Simulation summary

formula & symmetry & system & method & calculated band gap [eV] & measured \\
\hline
IrNi5Zn4 & P4/mmm & (101) surface, 5.2 Å film & HSE06 hybrid DFT & 0.0 & - \\
intermetallic PdAuIn & R$\bar{3}$m & (11$\bar{2}$0) slab, 8.8 Å thick film & DFT-LDA & 0.0 & - \\
TlNO$_2$ & P3$_1$21 & - & HSE06 hybrid DFT & 3.2 & - \\
intermetallic MgLaZnIn & F$\bar{4}$3m & - & HSEsol & 0.0 & - \\
MoNi4 & I4/m & - & BEEF-vdW & 0.0 & band gap = 0 eV (metallic, no gap) \\
Ca3Au2AgIn3 & P-62m & - & HSE06 hybrid DFT & 0.0 & - \\
intermetallic BaAuGa$_2$ & Cmcm & (001) slab, 7.2 Å thick film & r2SCAN+SOC & 0.0 & - \\
Cs$_2$AsP$_2$ & C2/m & - & HSE06 hybrid DFT & 1.3 & - \\
intermetallic Hf$_3$Rh$_4$Pt & P4/mmm & - & AM05 & 0.0 & - \\
intermetallic Ag$_8$Cu & R$\bar{3}$ & (0001) slab, 13.8 Å thick film & HSE06 hybrid DFT & 0.0 & - \\
intermetallic Ti$_2$Pd$_2$Ag & - & slab cut parallel to the (100) plane, ≈15-Å-thick layer, indices in the ordered crystal's lattice basis & HSE06 hybrid DFT & 0.0 & - \\
AgNiO2 & C2/m & (100) surface, 5.2 Å film & r2SCAN+rVV10 & 0.4 & - \\
Ta$_2$WO$_6$ (tantalum tungsten oxide) & P4$_2$/mnm & (001) slab, 16.9 Å thick film & v2-sregTM & 0.0 & - \\
NiSe$_2$ (nickel selenide) & P$\bar{3}$m1 & - & TASK & 0.0 & - \\
intermetallic W$_5$Mo & C2/m & (110) slab, 9.0 Å thick film & HSE06 hybrid DFT & 0.0 & - \\
Hg$_2$NbF$_6$ (mercury niobium fluoride) & P$\bar{3}$1m & (10$\bar{1}$0) slab, 4.3 Å thick film & DFT (PBEsol) & 0.0 & - \\
intermetallic Ti$_2$Nb$_3$Ru$_5$ & C2/m & (100) slab, 19.4 Å thick film & optB88-vdW & 0.0 & - \\
CsBH4 & F-43m & (001) surface, 14.4 Å film & HISS & 7.3 & - \\
Ba$_2$Cu$_2$O$_3$ (barium copper oxide) & - & slab cut parallel to the (100) plane, thickness ≈ 13 Å, indices referred to the ordered cell, Sr substituted for the outermost Ba & rev-vdW-DF2 & 1.6 & - \\
intermetallic TiTa$_2$Mo & Immm & (010) slab, 4.6 Å thick film & HISS+SOC & 0.0 & - \\
Sc2SbSe & R-3m & (10-10) surface, 10.2 Å film & HSE06 hybrid DFT & 0.0 & - \\
intermetallic Ti$_4$Fe & I4/m & (100) slab, 3.5 Å thick film & HSE06 hybrid DFT & 0.0 & - \\
SrNiIn4 & Cmcm & (110) surface, 8.6 Å film & HSE06 hybrid DFT & 0.0 & - \\
Ti2NSb & P63/mmc & (11-20) surface, 8.0 Å film & r2SCAN meta-GGA & 0.0 & - \\